zinc telluride(110) slab, 8.7 Å film / DFT (r2SCAN) / ⟨dNN⟩: 2.598 Å / slab thickness d between the centres of the outermost atoms: 6.905 Å / min. internuclear distance: 2.589 Å
orthorhombic Ge2Si5 (space group Imm2), substitutional C impurity at the Ge site (site 4 of 4), 1 in 8 / DFT (r2SCAN) / energy of substitution: 1.30 eV
MnNiSeTe (space group P3m1), (11-20) surface, 3.9 Å film / DFT (PBE) (remark: doubtful) / net magnetization: 0.77 μB per atom
ordered Ta0.75Nb0.25S2, substitutional As impurity at the S site (next to 1 Nb and 2 Ta) in a sheet, 1 in 24 / DFT (PBEsol) / E_vac − EF: 5.95 eV
trigonal ordered Cd0.5Zn0.5O (space group P3m1), substitutional Bi impurity at the Cd site, 1 in 9 / DFT (PBEsol) / unit-cell parameter a: 3.382 Å / lattice constant c: 5.705 Å / mean distance between the dopant and its 4 nearest neighbours: 2.218 Å / relative variation of the volume per atom: 1.388 %
Ba2AlTaO6 (space group P4/mmm) / revPBE / theoretical largest gap near EF: 0.841 eV / theoretical occupied-unoccupied gap: 0.841 eV
tetragonal tin lead sulfide SnPbS2(110) slab (space group P4/mmm), 8.8 Å film / DFT-LDA / electron affinity (EA): 3.84 eV
fluorite-type PtAl2 (space group Fm-3m), Sn substituting for Al, 1 in 16 / DFT-LDA / density of electronic states g(E) within roughly 0.4 eV on either side of the Fermi level: 0.382 states/eV per atom
monoclinic ordered Ge0.5Si0.5O2(010) slab (space group P21/c), 6.6 Å film / HSE06@PBE / theoretical lowest direct bandgap: 4.656 eV
monoclinic rubidium germanium chloride(100) slab (space group P21/m), 10.9 Å film / DFT (PBEsol) / theoretical lowest direct bandgap: 3.728 eV [experiment: bulk RbGeCl3 (P21/m): optical gap = 3.9 eV (powder, UV-visible absorption edge)]
InSbSeTe2 (space group R3m), sheet, 1 layer / PET-MAD-S 1.6+D3(BJ) (machine-learned potential) / E_form: -0.28 eV per atom
rhombohedral Hf2CoAuSn2 intermetallic (space group R3m), substitutional Pt impurity at the Co site, 1 in 4 / SCAN (remark: doubtful: the cells may be in different spin or electronic states, so their differences needn't come from the stated change) / net spin magnetisation per cell: 0.259 Bohr magnetons / maximum atom-resolved spin moment: 0.078 Bohr magnetons
NiAl, (001) film, about 10 Å thick (on the ordered crystal's own axes), with Ge for the outermost Al / DFT (r2SCAN) / E_vac − EF: 4.70 eV
orthorhombic Nb2CN(100) slab (space group Imm2), 9.0 Å film / DFT (r2SCAN) / E_vac − EF: 4.01 eV
orthorhombic manganese indium boride Mn2InB2(100) slab (space group Cmmm), 7.2 Å film / DFT (PBEsol) (remark: doubtful) / E_vac − EF: 4.61 eV
tetragonal Ag2NiSn intermetallic (space group P4/nmm), (100)-oriented surface, 6.3 Å film / DFT (PBEsol) / ⟨dNN⟩: 2.636 Å / slab thickness d between the centres of the outermost atoms: 4.493 Å / min. internuclear distance: 2.516 Å